1. Co<sub>2</sub>P<sub>2</sub>Sr (I4/mmm), under uniaxial strain of -0.8% in the [001] direction: PBEsol average volume per atom 16 A^3/atom; vs measured: unstrained Co2P2Sr (I4/mmm): volume 16.71 Å³/atom (diffraction)
2. ordered Ge<sub>2.5</sub>Si<sub>0.5</sub>N<sub>4</sub> (I-4), (001)-plane biaxial strain: +2%: PBEsol average volume per atom 11 A^3/atom
3. NaSe<sub>2</sub>Y (R-3m): MACE-MPA-0 (machine-learned potential) average volume per atom 26 A^3/atom
4. AgO<sub>6</sub>SbZn<sub>3</sub> (R-3c): PBE average volume per atom 13 A^3/atom
5. quartz (O<sub>2</sub>Si) (P3<sub>2</sub>21), under uniaxial strain of -3.6% in the [0001] direction: PBE+D3 average volume per atom 12 A^3/atom; vs measured: unstrained O2Si (P3221): volume 12.57 Å³/atom (diffraction)
6. GeSiO4 (Cc), -1% biaxial strain in the (100) plane: PBEsol average volume per atom 15 A^3/atom
7. MnO<sub>6</sub>Sr<sub>2</sub>Ti (Fm-3m): SevenNet-l3i5 (machine-learned potential) (remark: not the ground state) average volume per atom 12 A^3/atom
8. ordered Hf<sub>0.25</sub>Ti<sub>0.75</sub>O<sub>2</sub> (P2), (001)-plane biaxial strain: +1%: r2SCAN average volume per atom 11 A^3/atom
9. Pb<sub>6</sub>SeTe<sub>5</sub> (C2/m): GFN1-xTB (tight binding) average volume per atom 29 A^3/atom
10. Co<sub>2</sub>Tb<sub>2</sub>Tl (C2/c): PBE average volume per atom 20 A^3/atom
11. Au<sub>5</sub>Ba (P6/mmm): r2SCAN average volume per atom 23 A^3/atom; vs measured: volume 21.23 Å³/atom (diffraction)
12. WMo3Se8 (Pmm2), -1.2% biaxial strain in the (010) plane: GFN1-xTB (tight binding) (remark: doubtful: it relaxed to a cell whose proportions differ from the given one's by over 8%) average volume per atom 19 A^3/atom